Task: estimate the PET-OMAD-S (machine-learned potential) result for ScAg2In (Fm-3m) (remark: without LO-TO splitting).
Answer: highest zone-center phonon 201 cm⁻¹

Task: estimate the DFT (LDA) result for 2H-SnS2 (P-3m1).
Answer: electron effective mass 0.32 electron masses

Q: What does DFT-PBEsol give for moissanite-6H (SiC) (under uniaxial strain of +3% in the [0001] direction, other dimensions fixed)?
A: The hole mass (harmonic mean over directions) is 0.688 m_e, the energy relative to the unstrained cell is 14.86 meV/atom and the uniaxial stress, positive in tension is 15.29 GPa.
Experimentally, unstrained SiC (6H, P63mc) has a hole mass of 1 m_e.

Task: estimate the DFT-PBEsol result for GaBPSb (P3m1) (+1.5% biaxial strain in the (0001) plane).
Answer: shear modulus (Hill average) 63.21 GPa, Young's modulus (Hill average) 150.7 GPa, elastic constant C11 174.8 GPa, elastic constant C12 37.75 GPa and elastic constant C13 21.47 GPa

Q: What does DFT-PBEsol give for Ruddlesden-Popper Sr2TiO4 (I4/mmm, #139) (-1% [001] uniaxial strain)?
A: The volume is 13.4 Å³ per atom.
Experimentally, unstrained Sr2TiO4 (I4/mmm) has a volume of 13.58 Å³/atom (diffraction).

Task: estimate the DFT-PBEsol result for B2NP (I-42d, #122) (ε_biax = +1% in the (110) plane).
Answer: electron effective mass 0.34 electron masses

Task: estimate the DFT-PBE result for Hf3MoN4 (P-6m2, #187).
Answer: volume 11.3 Å³ per atom

Q: What does PET-OMAD-S (machine-learned potential) give for chalcopyrite CuTlSe2?
A: The formation energy is -0.21 eV per atom.
Measurements on it find a formation enthalpy of -97.2 kJ/mol (298 K, EMF).

Task: estimate the DFT-PBEsol result for T2-MgAl2C2 (P-3m1, #164) (at a pressure of 2 GPa).
Answer: theoretical band gap 1.66 eV

Task: estimate the HSE06@PBE result for zinc-blende AlAs (F-43m, #216) (-3% [110] uniaxial strain).
Answer: theoretical smallest direct gap 2.663 eV
Measurements on unstrained AlAs (F-43m) find a smallest direct gap of 3.02 eV (at room temperature).

Task: estimate the DFT-r2SCAN result for zinc-blende BeS (+0.8% [111] uniaxial strain).
Answer: electron effective mass 0.36 electron masses

Task: estimate the DFT-PBEsol result for rutile SnO2 (remark: without LO-TO splitting).
Answer: highest zone-center phonon 733 cm⁻¹
Experiment gives it a highest zone-centre phonon of 779.5 cm⁻¹ (rutile, powder, 80 K, Raman spectroscopy).